Simulation summary

We ran DFT (LDA) on MgBeSi2As4 in I-4, #82 and found that its effective mass of electrons is 0.42 m_e.
When GaGeSb in P-3m1, #164 is calculated with r2SCAN+SOC, the E_form is -0.1 eV atom⁻¹.
We ran BEEF-vdW on Sr2PtAl in R3m, #160 (remark: without LO-TO splitting) and found that its highest Γ-point phonon frequency is 283 cm⁻¹.
When Mg2SeTe in P3m1, #156 (-1.5% biaxial strain in (0001), no Poisson relaxation) is calculated with GW (G0W0@PBEsol), the theoretical bandgap energy is 3.1 eV.
When Na2SrPbI6 in R3, #146 is calculated with PET-OMat-S (machine-learned potential), the elastic tensor component C44 is 6.76 GPa, the Poisson's ratio (Voigt–Reuss–Hill average) is 0.328, the speed of sound (longitudinal, polycrystalline) is 2.258 km/s, the polycrystalline transverse sound velocity is 1.141 km/s and the Debye temperature from elastic wave velocities is 108.5 K.
When HfPtNiGa in P-6m2 is calculated with DFT-HSE06, the density of states within about 0.2 eV of the Fermi energy is 0.348 states/eV per atom.
When vacancy-ordered double perovskite rubidium hafnium chloride in Fm-3m, #225 is calculated with DFT-HSE06, the theoretical smallest direct gap is 5.556 eV.
We ran DFT-HSE06 on Ga4AlP4As in I-4m2 and found that its E_form is -0.5 eV atom⁻¹.
We ran PET-OMAD-S+D3(BJ) (machine-learned potential) on Na3InI2Cl4 in P-1 (+2% biaxial strain in the (001) plane) (remark: without LO-TO splitting) and found that its highest Γ-point phonon frequency is 236 cm⁻¹.
When In7P3As3Sb in R3m, #160 is calculated with DFT-r2SCAN, the E_form is -0.3 eV atom⁻¹.
When PbSi5 in C2/m, #12 is calculated with DFT-PBEsol (remark: without LO-TO splitting), the highest Γ-point phonon frequency is 490 cm⁻¹.
We ran HLE17 on ScAlN2 in Cm, #8 (same cell size and shape as GaAlN2) and found that its theoretical bandgap energy is 3.8 eV.
We ran RPA@r2SCAN on HfTeH2 in R3m, #160 and found that its E_form is -0.5 eV atom⁻¹.
When Rb2AuI in P4/mmm, #123 is calculated with DFT-r2SCAN, the E_form is -1.1 eV atom⁻¹.
When Mo2RuNi in Cmmm, #65 is calculated with DFT-r2SCAN, the dimensionless electron–phonon coupling λel-ph is 0.468 and the electronic mean free path ℓ at room temperature is 6.885 nm.
We ran rVV10 on cubic perovskite strontium ferrate(IV) in Pm-3m, #221 ((110) plane strained biaxially by +1.5%) and found that its magnetic moment per atom is 0.7 μB/atom. When unstrained SrFeO3 (Pm-3m) is measured, the saturation moment per atom is 0.7 μB (in a saturating field, 4 K, pulsed-field magnetization along [111]).
When AgInSn2 in P4/mmm, #123 is calculated with AM05, the E_form is 0.0 eV atom⁻¹.
When SrSc2S4 in I422, #97 (same cell size and shape as SrAl2S4) is calculated with r2SCAN+D3(BJ)-ATM, the theoretical bandgap energy is 1.7 eV.
When Hf2ZrSe4Te2 in P3m1, #156 (at 3 gigapascals) is calculated with DFT-HSE06, the density of states within about 0.2 eV of the Fermi energy is 0.119 states/eV per atom.
When ReIr3 in P63/mmc is calculated with DFT-PBEsol (remark: doubtful), the density of states within about 0.2 eV of the Fermi energy is 0.773 states/eV per atom.
We ran DFT-r2SCAN on AgBiF4 in I41/amd, #141 and found that its lowest Γ-point phonon frequency excluding acoustic modes (imaginary reported as negative) is 59.44 cm⁻¹.
We ran DFT-r2SCAN on CaZn3SeTe3 in R3m, #160 (remark: without LO-TO splitting) and found that its highest Γ-point phonon frequency is 233 cm⁻¹.
When CaCd2As2 in I4/mmm, #139 is calculated with DFT-r2SCAN, the mean atomic volume is 24 Å3/atom. In experiments on CaCd2As2 (P-3m1), the volume is 23.99 Å³/atom (diffraction).
We ran sX-LDA on HgSnS in Pmn21, #31 and found that its theoretical bandgap energy is 0.7 eV.
When Cs2PdSe2 in Immm, #71 is calculated with PET-OMAD-S (machine-learned potential), the lowest Γ-point phonon frequency excluding acoustic modes (imaginary reported as negative) is 47.44 cm⁻¹.
We ran DFT-r2SCAN on LaHf2Zn3In6 in C2/m, #12 and found that its density of states within about 0.4 eV of the Fermi energy is 0.330 states/eV per atom.
We ran r2SCAN+rVV10 on SrPtSn2Si in I4mm, #107 and found that its density of states within about 0.2 eV of the Fermi energy is 0.258 states/eV per atom.
We ran MACE-MPA-0 (machine-learned potential) on Zn2STe in P3m1 (+1% uniaxial strain along [11-20]) (remark: without LO-TO splitting) and found that its highest Γ-point phonon frequency is 285 cm⁻¹.
When CaScPO in Pmma is calculated with DFT-HSE06, the theoretical bandgap energy is 0.7 eV.
We ran DFT-HSE06 on Cu4SnSiS6 in Cm (remark: without LO-TO splitting) and found that its highest Γ-point phonon frequency is 547 cm⁻¹.
When In4PSb3 in P3m1, #156 (same cell size and shape as In4AsSb3) is calculated with vdW-DF, the density of states within about 0.2 eV of the Fermi energy is 0.076 states/eV per atom.
When zinc-blende CdSe in F-43m (+2.4% biaxial strain in the (110) plane) is calculated with PBEsol on HSE06 bands+SOC, the μn (directional avg., T = 300 K) is 722.5 cm² V⁻¹ s⁻¹, the average in-plane electron mobility at room temperature (strain plane) is 725.0 cm² V⁻¹ s⁻¹, the electron mobility μe normal to the strain plane at room temperature is 717.4 cm² V⁻¹ s⁻¹, the directionally averaged hole mobility at room temperature is 62.44 cm² V⁻¹ s⁻¹, the average hole mobility in the strained plane at room temperature is 34.28 cm² V⁻¹ s⁻¹ and the hole mobility perpendicular to the strained plane at room temperature is 118.8 cm² V⁻¹ s⁻¹. In the lab, unstrained CdSe (zincblende, F-43m) shows a hole mobility of 10 cm²/(V s) (intrinsic). In the lab, unstrained CdSe (β, F-43m) shows an electron mobility of 500 cm²/(V s) (single crystal, 300 K, largest measured, nearly pure).